PBE run on Rb2S3 (rubidium sulfide) in Cmc21, orthorhombic, biaxial ε_∥ = +0.5%, (100) plane finished: lattice constant a = 7.539 Å, lattice constant b = 10.75 Å, lattice constant c = 7.980 Å, density = 2.744 g/cm³, mean distance to the nearest neighbour = 2.593 Å, shortest distance from Rb to its first shell of neighbours = 3.281 Å; vs expt.: Rb2S3 (Cmc21): a = 7.513, b = 10.375, c = 7.769 Å (diffraction, on the paper's own axes); unstrained Rb2S3 (Cmc21): density 2.68 g/cm³